Simulation summary

When InGa2AlSb4 (#160) (-3% uniaxial strain along [0001]) is calculated with DFT-r2SCAN, the volume is 30.0 Å³ per atom. We ran PBE+rVV10L on Ca5ZnO6 (#187) and found that its hole mass (harmonic mean over directions) is 3.614 m_e. We ran DFT-PBE on SnAl2 (#139) (on the lattice of GaAl2) (remark: doubtful) and found that its mean Fermi velocity is 12.58 10⁵ m/s. We ran r2SCAN+rVV10 on In4C2Ge (R3m) and found that its volume is 20.5 Å³ per atom. When RbLiTa2O6 (#38) (-2% biaxial strain in the (001) plane) is calculated with PET-MAD-S 1.6 (machine-learned potential), the volume is 12.5 Å³ per atom. When MnZn2Bi2O8 (#14) is calculated with PBE+U, the formation energy is -1.50 eV per atom. When Ti5S8 (C2/m) is calculated with GFN1-xTB (tight binding) (remark: doubtful: it relaxed to a cell whose proportions differ from the given one's by over 8%), the density of states within about 0.4 eV of the Fermi level is 1.552 states/eV per atom. We ran DFT-PBEsol on Si3Ge5 (#25) (+0.75% biaxial strain in the (100) plane) and found that its lowest optical phonon at the zone centre (negative if imaginary) is 77.92 cm⁻¹. When ScAgHf2O6 (#121) is calculated with mBJ, the electron effective mass is 2.16 electron masses. When Cu2SnAg (#187) is calculated with PET-OMat-S (machine-learned potential), the volume is 18.3 Å³ per atom. We ran DFT-PBE on AuScCl4 (#12) and found that its hole mass (harmonic mean over directions) is 1.709 m_e. When WMo (#67) (-1.5% biaxial strain in the (001) plane) is calculated with EAM (force field), the energy relative to the unstrained cell is 11.86 meV/atom and the mean in-plane stress, positive in tension is -8.249 GPa. When FePtPd2Ni4 (#25) is calculated with PET-OMat-S (machine-learned potential) (remark: without LO-TO splitting), the highest zone-center phonon is 263 cm⁻¹. We ran DFT-PBE on Ca2ScBiO6 (#123) and found that its density is 5.046 g/cm³, its mean distance to the nearest neighbour is 2.184 Å, its lattice constant a is 4.136 Å, its lattice constant c is 8.272 Å and its mean distance from the Ca site to its 12 nearest neighbours is 2.942 Å. We ran PBE+D3(BJ) on W2MoHfS8 (#156) and found that its volume is 18.3 Å³ per atom. When W3MoO12 (Pmmm) (+1% uniaxial strain along [100]) is calculated with DFT-PBE, the longest distance from O to its first shell of neighbours is 1.931 Å and the mean transverse strain is -0.067 %. We ran MACE-MPA-0 (machine-learned potential) on ScGaN2 (P3m1) (on the lattice of InGaN2) and found that its elastic constant C44 is 32.45 GPa, its Poisson's ratio (Hill average) is 0.280, its longitudinal speed of sound in a polycrystal is 5.864 km/s, its transverse speed of sound in a polycrystal is 3.241 km/s and its elastic Debye temperature is 447.9 K. We ran DFT (LDA) on GeZrO4 (#65) (remark: without LO-TO splitting) and found that its highest zone-center phonon is 806 cm⁻¹. Experimentally, GeZrO4 (I41/a) has a highest zone-centre phonon of 802 cm⁻¹ (powder, Raman spectroscopy). When PdPt2Ni (#47) is calculated with DFT-PBE, the volume is 14.5 Å³ per atom. We ran DFT-r2SCAN on Mg2Zn3O5 (#160) (remark: doubtful: it includes the strain energy of another functional's geometry) and found that its formation energy is -2.15 eV per atom. When La2YLuO6 (P3m1) (-0.5% uniaxial strain along [0001]) is calculated with DFT-PBE, the lattice constant a is 3.802 Å, the lattice constant c is 12.00 Å, the density is 7.048 g/cm³, the mean distance to the nearest neighbour is 2.314 Å, the shortest distance from O to its first shell of neighbours is 2.175 Å and the longest distance from O to its first shell of neighbours is 3.118 Å. We ran DFT-PBE on L21 Co2MnGa (+0.75% uniaxial strain along [110]) and found that its density is 8.600 g/cm³, its mean distance to the nearest neighbour is 2.473 Å, its shortest distance from Ga to its first shell of neighbours is 2.473 Å, its longest distance from Ga to its first shell of neighbours is 2.482 Å and its mean transverse strain is -0.223 %. We ran DFT-r2SCAN on Sn6SSe3Te2 (#12) and found that its volume is 28.5 Å³ per atom. When KNaZn2F6 (Fm-3m) (+1.5% uniaxial strain along [001]) is calculated with DFT-PBE, the density is 3.681 g/cm³, the mean distance to the nearest neighbour is 2.217 Å, the shortest distance from K to its first shell of neighbours is 2.885 Å, the longest distance from K to its first shell of neighbours is 2.913 Å and the mean transverse strain is -0.394 %. When 4H-CdI2 (#186) is calculated with PBE+D3(BJ), the energy relative to the R3m structure is -1.31 meV/atom. We ran DFT-r2SCAN on α-Ga2O3 (-1% uniaxial strain along [0001]) and found that its lattice constant a is 5.010 Å, its lattice constant c is 13.34 Å, its density is 6.442 g/cm³, its mean distance to the nearest neighbour is 1.930 Å, its shortest distance from O to its first shell of neighbours is 1.930 Å and its longest distance from O to its first shell of neighbours is 2.072 Å. Measurements on unstrained Ga2O3 (R-3c) find a = 4.981, c = 13.433 Å (295 K, powder X-ray diffraction). Measurements on unstrained Ga2O3 (α, corundum, R-3c) find a density of 6.4666 g/cm³. We ran PET-OMat-S (machine-learned potential) on B8NAs4Sb3 (#156) (remark: without LO-TO splitting) and found that its highest zone-center phonon is 874 cm⁻¹. When InSc2N3 (#164) (on the lattice of YSc2N3) is calculated with PET-MAD-S 1.6+D3(BJ) (machine-learned potential), the bulk modulus is 156 GPa. We ran DFT-r2SCAN on Pd8In3Sn (#187) (at 4 GPa) and found that its lattice constant a is 4.504 Å, its lattice constant c is 11.16 Å, its density is 11.14 g/cm³, its mean distance to the nearest neighbour is 2.663 Å, its shortest distance from Sn to its first shell of neighbours is 2.600 Å and its longest distance from Sn to its first shell of neighbours is 2.950 Å. We ran MACE-MPA-0 (machine-learned potential) on MoAg (#65) (+1% biaxial strain in the (100) plane) and found that its volume is 16.6 Å³ per atom. We ran DFT-PBEsol on InLiO (#123) and found that its volume is 13.2 Å³ per atom. We ran SCAN on a two-dimensional crystal of SnGeBi4Te8 (+2% uniaxial strain in its plane, at right angles to a shortest lattice vector) (remark: doubtful: the k-points may have missed a band edge, or a crossing of bands) and found that its ionization energy is 5.23 eV.